Computed values

* ordered Mg0.375Cd0.25Zn0.375O [P3m1, trigonal]: AM05 computed direct band gap 0.686 eV
* Mo1 S3 Te1 V1, free-standing 2D crystal, biaxial in-plane strain ε = +2.4%: DFT-r2SCAN computed band gap Eg 0.00 eV
* Cu1 S2 Sb1 [Pnma, orthorhombic]: DFT (LDA) computed direct band gap 0.850 eV [measured: smallest direct gap = 1.41 eV (orthorhombic chalcostibite, powder, UV-VIS-NIR diffuse reflectance)]
* SnO (tin oxide) [Pmn21, orthorhombic], ε_biax = -1% in the (010) plane: LAK hole conductivity effective mass (directional harmonic mean) 0.827 m_0